DFT results

When the (10-11) facet of rosiaite-type SrSb2O6 (d_slab = 7.0 Å) is calculated with LDA, the calculated direct gap Eg,dir is 2.095 eV.
When ordered Sn0.25Si0.25Ge0.5 (P-4m2, tetragonal) is calculated with PBE, the unit cell dimension a is 4.157 Å, the cell parameter along the c axis is 5.938 Å, the mass density is 4.726 g/cm³, the avg. NN distance rNN is 2.515 Å and the average distance between Ge and its 4 nearest neighbours is 2.557 Å.
As measured, bulk GeO2 (rutile, P42/mnm) has a band gap of 4.68 eV (10 K, optical absorption). We ran PBE0@PBE on the (001) facet of α-PbO2-type GeO2 (Pbcn, orthorhombic) (d_slab = 4.8 Å) and found that its calculated direct gap Eg,dir is 5.490 eV.
We ran PBEsol on the (11-20) facet of V2CSi (R-3m, rhombohedral) (d_slab = 8.6 Å) and found that its work function Φ is 4.10 eV.
As measured, LiNbO3 (R3c) has a C44 of 60 GPa (single crystal, constant field), a Poisson's ratio of 0.261 (trigonal, single crystal, 298 K, Hill average of single-crystal constants, adiabatic, ultrasonic pulse), a longitudinal speed of sound of 7.4 km/s, a transverse speed of sound of 3600 m/s (single crystal, quasi-shear wave, about 5 deg from Z axis in Y-Z plane) and a Debye temperature of 583 K (4 to 10 K, calorimetric, niobium-rich crystal, heat capacity). When ferroelectric LiNbO3 (R3c) is calculated with AM05, the elastic tensor component C44 is 54.40 GPa, the VRH Poisson's ratio is 0.250, the vL (polycrystal) is 6.415 km s⁻¹, the transverse acoustic velocity vT in polycrystalline form is 3.704 km s⁻¹ and the elastic Debye temperature θD is 555.6 K.
When a sheet of ordered In0.5Ga0.5S (P63mc, hexagonal) (3-layer-thick film) is calculated with rVV10 (remark: doubtful), the ionization energy is 6.36 eV.
When In at the Mo position (site 1 of 2) in monoclinic MoTe2 (25% In substitution) is calculated with rev-vdW-DF2, the density of states within about 0.4 eV of the Fermi energy is 0.521 states/eV per atom.
We ran PBEsol on a sheet of Pt2Sn2Se3S5 and found that its calculated band gap is 0.81 eV.
We ran PBE+D3(BJ) on Si2CSn (Pmn21, orthorhombic) and found that its average volume per atom is 17.8 A^3/atom.
When the (11-20) facet of hexagonal MoP (d_slab = 6.4 Å) is calculated with PBEsol, the surface energy γ is 2.65 J m-2.
We ran LDA on Ba2ZrSnO6 (P4/mmm) and found that its heat of formation is -3.17 eV/atom.
We ran PBE on the (001) facet of Cu2Co (I4/mmm, tetragonal) (d_slab = 11.0 Å) and found that its work function Φ is 4.47 eV.
When the (110) facet of GaAgAuCo (P4mm, tetragonal) (d_slab = 8.2 Å) is calculated with PET-OMat-S (machine-learned potential), the surface energy γ is 0.94 J m-2.
We ran PBE on neutral Mn on the Ni site in Ti2NiMnO6 (R3, rhombohedral) (simulation box of 40 atoms) and found that its net magnetic moment of the simulation cell (spin only) is 8.998 μ_B and its maximum spin magnetic moment on a single atom is 4.258 μ_B.
We ran PBE on a (001) film of Fe (approx. thickness 7 Å, Mn instead of the outermost Fe) and found that its avg. NN distance rNN is 2.454 Å, its vertical height h between the lowest and highest atoms is 5.674 Å and its distance from a substituted site to the nearest host atom in the film is 2.484 Å.
When a neutral Na vacancy in AlNaSi (P4/nmm, tetragonal) (simulation box of 24 atoms) is calculated with r2SCAN, the density of states within about 0.4 eV of the Fermi energy is 0.181 states/eV per atom.
When the (11-20) facet of Al3PAs2 (P3m1, trigonal) (d_slab = 8.0 Å) is calculated with PBE0@PBE, the calculated direct gap Eg,dir is 2.786 eV.
We ran HSE06@PBE on Ge2SiN4 (P21/m, monoclinic) and found that its calculated band gap is 4.25 eV.
Experiment gives CoPdO2 (R-3m) a work function of 7.8 eV (single crystal, (0001) face, scanning tunnelling microscopy). We ran PBEsol on the (11-20) facet of CoPdO2 delafossite (d_slab = 5.6 Å) and found that its work function Φ is 4.72 eV.
When Ni2FeMn (Pmmm, orthorhombic) is calculated with MEAM (force field), the compression modulus is 173 GPa.
When a sheet of Sb2S3 (R-3m, rhombohedral) (3-layer-thick film) is calculated with SCAN, the electron band mass is 0.16 mₑ.
When Os2ThSi2 (I4/mmm, tetragonal) is calculated with PBEsol, the density of states within about 0.2 eV of the Fermi energy is 0.531 states/eV per atom.
We ran HSE06 on ScAlN2 (P4/mmm) and found that its calculated direct gap Eg,dir is 1.864 eV.
We ran PBEsol on the (110) surface of RuCo3Ni2 (Pmmm) (4.1 Å film) and found that its density of states within about 0.2 eV of the Fermi energy is 1.526 states/eV per atom, its near-EF spin polarization is -25.62 % and its maximum spin magnetic moment on a single atom is 1.731 μ_B.
When the (11-20) surface of NaNbO3 (R3c) (11.0 Å film) is calculated with PBE, the ionization energy is 6.46 eV.
We ran PBE+rVV10L on a sheet of WNbS2Se2 (Cm, monoclinic) (2-layer-thick film) and found that its calculated band gap is 0.00 eV.
Experimentally, Ni2SiO4 (Pnma) has an ordered moment of 2.03 μB (for Ni, 2 K, neutron powder diffraction). We ran HSE06 on Ni2SiO4 (Fd-3m, cubic) and found that its calculated largest eigenvalue gap in the neighborhood of the Fermi level is 4.649 eV, its calculated ε(lowest unoccupied) − ε(highest occupied) is 4.649 eV and its maximum spin magnetic moment on a single atom is 1.708 μ_B.
We ran PBE+D3(BJ) on a sheet of HfTiS2Se2 (Pm) (2 layers) and found that its work function Φ is 5.35 eV.
We ran BLYP on a sheet of ordered W0.5Mo0.5Te2 (Cm, monoclinic) (3-layer-thick film) (remark: doubtful) and found that its electron affinity χ is 3.56 eV.
We ran PBE on Br at the Se position in Mo3WS6Se2 (Pmm2, orthorhombic) (substitution level 1/4) (remark: doubtful: it includes the strain energy of another functional's geometry) and found that its substitutional energy is 1.18 eV.
When a neutral S-on-W antisite (site 2 of 2) in W2Mo2SSe7 (P3m1) (36-atom cell) is calculated with PBE+D3(BJ), the mean outward displacement of first-shell atoms from the defect site is 0.065 Å and the maximum displacement of a host atom from its unrelaxed position is 0.117 Å.
When ReMo2 (Fmmm, orthorhombic) is calculated with LDA (remark: doubtful: it includes the strain energy of another functional's geometry), the heat of formation is 0.08 eV/atom.